Calculated properties

Task: estimate the PET-OMat-S (machine-learned potential) result for calcium carbonate (CaCO$_3$) [Pnma] (+0.8% biaxial strain in the (001) plane).
Answer: E$_{strained}$ − E$_{unstrained}$ 0.439 meV/atom and ⟨σ$_∥$⟩ (tension positive) 0.680 GPa

Q: What does PBEsol give for MnFeCo$_3$Ni$_3$ [R$\bar{3}$m]?
A: The unit-cell edge length a is 4.926 angstrom, the c is 12.18 angstrom, the density ρ is 9.021 g cm⁻³, the mean NN distance is 2.463 angstrom, the shortest Co–neighbor distance in the first coordination shell is 2.463 angstrom and the largest Co–ligand distance in the first coordination shell is 2.479 angstrom.

Q: What does PBEsol give for VFeC [P3m1] (at 4 GPa)?
A: The mean atomic volume is 9.6 Å3/atom.

Task: estimate the LDA result for Fe$_3$PdPtNi [P3m1] (on the lattice of Fe3CoPtNi) (remark: doubtful).
Answer: D(E) averaged from about 0.2 eV below to about 0.2 eV above E$_F$ 0.659 states/eV per atom

Task: estimate the PBEsol result for RuNiAl$_2$ [Fm$\bar{3}$m].
Answer: Debye temperature from elastic constants 517.3 K

Task: estimate the PBEsol result for BaGa2As2 [P21/c] (-4.5% biaxial strain in the (010) plane).
Answer: unit-cell edge length a 7.114 angstrom, lattice parameter b 10.26 angstrom, c 7.294 angstrom, density ρ 5.900 g cm⁻³, mean NN distance 2.608 angstrom and shortest As–neighbor distance in the first coordination shell 2.460 angstrom
In experiments on BaGa2As2 (P21/c), a = 7.495 Å (single crystal, single-crystal X-ray diffraction, on the paper's own axes). In experiments on unstrained BaGa2As2 (phase not stated), the density is 5.53 g/cm³ (200 K, calculated from X-ray cell).

Q: What does GFN1-xTB (tight binding) give for SiGe$_3$ [P3m1] (-0.75% biaxial strain in the (0001) plane)?
A: The calculated E$_g$^dir is 0.677 eV.

Task: estimate the PBE result for Zn2SnGeO6 [R3] (+1% biaxial strain in the (0001) plane).
Answer: unit-cell edge length a 5.267 angstrom, c 13.99 angstrom, density ρ 6.197 g cm⁻³, mean NN distance 1.980 angstrom, shortest Zn–neighbor distance in the first coordination shell 2.015 angstrom and largest Zn–ligand distance in the first coordination shell 2.290 angstrom

Task: estimate the LDA result for nickel selenide (NiSe) [P4/nmm].
Answer: D(E) averaged from about 0.2 eV below to about 0.2 eV above E$_F$ 1.293 states/eV per atom and average Fermi velocity 2.890 10⁵ m/s

Task: estimate the MACE-MPA-0 (machine-learned potential) result for thallium indium disulfide-III (+2% biaxial strain in the (11-20) plane, other dimensions held).
Answer: E$_{strained}$ − E$_{unstrained}$ 5.790 meV/atom and ⟨σ$_∥$⟩ (tension positive) 1.777 GPa

Task: estimate the WC result for PtNi$_5$Al$_2$ [R$\bar{3}$m] (remark: doubtful).
Answer: D(E) averaged from about 0.2 eV below to about 0.2 eV above E$_F$ 0.780 states/eV per atom

Task: estimate the PBE result for a sheet of VO2 (on the lattice of WO2).
Answer: magnetic moment per atom 0.22 μB per atom